Simulation summary

According to DFT (r2SCAN), Na2Ba2Sr5Si16 in P1 has a formation energy of -0.32 eV per atom.
According to r²SCAN+rVV10, TaCuF8 in P2/c has a density of 5.32 g/cm³, an energy above competing phases of 24 meV/atom and a cohesive energy of 4.70 eV/atom.
According to hybrid DFT (HSE06), Y2ZrO5 in Pnma has a computed least direct gap of 4.70 eV.
At the r²SCAN+rVV10 level, AlGeBi in I41md shows a computed band gap of 0.00 eV.
Experiment gives CsN3 (I4/mcm) a density of 3.5 g/cm³ (approximate). According to DFT (r2SCAN), tetragonal CsN3 has a density of 3.32 g/cm³, an energy above competing phases of -14 meV/atom and a cohesive energy of 3.95 eV/atom.
At the r²SCAN+U+rVV10 level, NiBiLa2O6 in P-1 shows a computed band gap of 0.77 eV.
At the DFT (r2SCAN) level, TbZrVO6 in P2/c (no spin) shows a formation energy of -3.42 eV per atom.
At the r²SCAN+rVV10 level, CdSr2O3 in P-3m1 shows a volume of 15.4 Å³ per atom.
According to DFT (r2SCAN), the (100) surface of ClF5 in I4 has a surface energy of 0.03 J/m².
According to DFT (r2SCAN), PdFeW2 in P-1 has a density of 14.84 g/cm³, an energy above competing phases of 34 meV/atom, a cohesive energy of 6.20 eV/atom and a states at Fermi level of 0.49 per eV per atom.
Experiment gives Bi4O7 (P-1) a volume of 15.47 Å³/atom (diffraction). According to DFT (r2SCAN), Bi4O7 in Cmcm has a volume of 15.0 Å³ per atom.
At the r²SCAN+U level, AlNiK2O4 in I-4 shows a largest atomic moment of 1.96 μB, a magnetisation of 0.30 T and a lead of parallel spins over the best other order of 2 meV per magnetic atom.